When Ge2 Sb1 Sc1 Te5 (P3m1) (biaxially strained by -1% in the (0001) plane) is calculated with LDA, the theoretical band gap is 0.17 eV.

When SiSn (Pm-3m) is calculated with PBEsol (remark: doubtful: it includes the strain energy of another functional's geometry), the E<sub>form</sub> is 0.38 eV atom⁻¹.

When Cd6S3Se2Te (Cm) is calculated with HSE06@PBE, the theoretical band gap is 1.22 eV.

When Se1 Zn1 (P4/nmm) (biaxially strained by -3% in the (001) plane) is calculated with HSE06+D3(BJ), the theoretical direct band gap is 2.629 eV. Experimentally, unstrained Se1 Zn1 (F-43m) has a band gap of 2.67 eV (300 K, direct).

We ran PW91+U on cubic perovskite BaMoO3 (Pm-3m) and found that its atomic volume is 13.5 Å3/atom.

We ran MACE-MPA-0 (machine-learned potential) on As2 Ni1 (Fm-3m) (uniaxially strained by +1.5% along [110]) and found that its strain-induced change in total energy is 0.552 meV/atom and its σ (uniaxial, tension positive) is 0.691 GPa.

When rock-salt VN (Fm-3m) is calculated with PW91, the average DOS within approximately ±0.2 eV of the Fermi level is 0.810 states/eV per atom and the average band velocity magnitude at E<sub>F</sub> is 4.441 10⁵ m/s.

We ran optB88-vdW on Pt1 Si1 Zr1 (Pnma) ([001], [010] shear strain component = +5.4%) and found that its strain-induced change in total energy is 15.77 meV/atom and its shear stress σ<sub>s</sub> is 5.560 GPa.

We ran MACE-MPA-0+D3(BJ) (machine-learned potential) on Hg2 Se4 Sn1 (I-4) (biaxially strained by -1% in the (001) plane) and found that its strain-induced change in total energy is 0.808 meV/atom and its mean in-plane stress σ<sub>∥</sub> (positive = tensile) is -0.462 GPa.

We ran BLYP on ordered Cd<sub>0.5</sub>Zn<sub>0.5</sub>O (P3m1) and found that its wavenumber of the lowest-lying optical phonon at the Brillouin zone centre (negative if imaginary) is 72.11 cm⁻¹.

We ran PBE on fluorite-type PtSn<sub>2</sub> and found that its atomic volume is 23.5 Å3/atom. Measurements on it find a volume of 22.25 Å³/atom (diffraction).

We ran PBEsol on Al1 N2 Y1 (P3m1) (lattice fixed to that of YScN<sub>2</sub>) and found that its m<sub>e</sub>* is 0.35 m_e.